Calculations on SnGeS3 (P21/c) with rVV10 yield a volume of 25.1 Å³/atom. In experiments on SnGeS3 (P21/c), the volume is 24.47 Å³/atom (diffraction). Calculations on lead chromate (P2₁/c) with AM05 yield a volume of 15.0 Å³/atom. As measured, PbCrO4 (P21/c) has a volume of 14.62 Å³/atom (diffraction). With DFT (PBEsol), we obtain for SmCsGeSe₄ (P2₁2₁2₁) a volume of 30.7 Å³/atom. Experiment gives SmCsGeSe4 (P212121) a volume of 31.04 Å³/atom (298 K, diffraction). Calculations on tetragonal silver indium diselenide with revPBE yield a volume of 29.9 Å³/atom. Measurements on it find a volume of 27.00 Å³/atom (diffraction).